r2SCAN, from the Fermi surface predicts that LiCuTi2O3 (space group P4/mmm, no. 123) has a mean free-carrier plasma frequency ωpl of 4.31 eV.
r2SCAN+rVV10 predicts that TlFe3Te3 (space group P63/m, no. 176) has a heat of formation of -0.07 eV/atom.
r²SCAN predicts that La2(CN2)3 (space group R-3c) has an atomic volume of 19.4 A^3/atom.
DD-r2SCANH with spin-orbit coupling gives Be3WN4 (space group P-43m, no. 215) a calculated band gap Eg of 4.71 eV.
r²SCAN gives YThH6 (space group Pm-3, no. 200) a ρ_calc of 7.11 g/cm3, an E_compound − E_competing phases of 51 meV/atom, a cohesive energy (E_coh) of 3.60 eV/atom and a DOS at the Fermi level of 0.23 per eV per atom.
r²SCAN gives NaMgNbO4 (space group P3, no. 143) an atomic volume of 11.6 A^3/atom.
r2SCAN+rVV10 predicts that Y3Ni3Ga (space group Cmcm, no. 63) has a magnetic moment of 0.00 μB/atom.
an optimally tuned hybrid (PBE-based, with a spin-orbit correction) predicts that Cs2TlSbI6 (space group I4/m, no. 87) has a calculated difference between the minimum direct gap and the fundamental gap with the optimally tuned hybrid functional of 0.00 eV.
r2SCAN+rVV10 predicts that Li3YBr6 (space group C2/m, no. 12) has a ρ_calc of 3.82 g/cm3, an E_compound − E_competing phases of 11 meV/atom and a cohesive energy (E_coh) of 3.69 eV/atom.
r²SCAN gives NbSe2I2 (space group C2/m, no. 12) a m*_DOS,e of 3.71 m0, a m*e along the lightest axis of 0.61 m0, a heaviest principal electron mass of 3.89 m0, an interband spacing to the next-higher band at the electron band edge of 0.75 eV, a hole density-of-states effective mass of 3.43 m0 and a minimum eigenvalue of the hole effective-mass tensor of 1.35 m0.
r2SCAN+rVV10 predicts that orthorhombic CoTe2 has an atomic volume of 22.0 A^3/atom. When it is measured, the volume is 21.60 Å³/atom (diffraction).
r2SCAN+rVV10 predicts that KNa(BH4)2 (space group P-4m2) has a magnetic moment of 0.00 μB/atom.
r2SCAN+U predicts that MnPtI6 (space group R-3, no. 148) has an atomic volume of 34.3 A^3/atom.
r²SCAN predicts that Ba4GeTe2 (space group I-42d, no. 122) has an atomic volume of 40.1 A^3/atom.
phonons alone in r2SCAN, at 300 K gives PdTeSe (space group P3m1, no. 156) a mean free path of conduction electrons at 300 K with the r2SCAN meta-GGA of 6.6 nm.
HSE06 gives TlBaScBr6 (space group Pc, no. 7) a calculated band gap Eg of 4.01 eV.